Ni2Rh3Ir2 (P-1) / DFT (r2SCAN) / volume: 13 Å³ per atom
Ti2Fe2RhPtAl2 (P-4m2) / DFT (r2SCAN) / volume: 13 Å³ per atom
orthorhombic O2Sn (Pnma) / DFT (r2SCAN) / volume: 14 Å³ per atom [experiment: O2Sn (P42/mnm): volume = 11.91 Å³/atom (diffraction)]
cubic Mg2PtSc (F-43m) / DFT (r2SCAN) / volume: 18 Å³ per atom
In2CrBr8 (C2/m) / r2SCAN+U+rVV10 / volume: 32 Å³ per atom
Na4Pu3SbS8 (R-3m) / DFT (r2SCAN) / volume: 24 Å³ per atom
Ca2CrNbO6 (I4/m) / r2SCAN+U / volume: 12 Å³ per atom
La2ScTe2S2 (I4/mmm) / r2SCAN+rVV10 / volume: 27 Å³ per atom
cubic Ag2F7Ni2 (Fd-3m) / r2SCAN+U / volume: 12 Å³ per atom
monoclinic Br6CsSc2 (C2/m) / r2SCAN+rVV10 / volume: 37 Å³ per atom
orthorhombic At3InTl2 (Immm) / r2SCAN+rVV10 / volume: 43 Å³ per atom
Sr2BiInO6 (P21/c) / DFT (r2SCAN) / volume: 14 Å³ per atom
Mn6Fe7 (R-3m) / DFT (r2SCAN) / volume: 13 Å³ per atom
tetragonal Mg3Pd4Zr (P4/mmm) / DFT (r2SCAN) / volume: 16 Å³ per atom
orthorhombic BrCr2FO2 (Pmm2) / r2SCAN+U+rVV10 / volume: 14 Å³ per atom
orthorhombic Cl2N2O4PdRb2 (Cmce) / DFT (r2SCAN) / volume: 20 Å³ per atom [experiment: volume = 20.71 Å³/atom (diffraction)]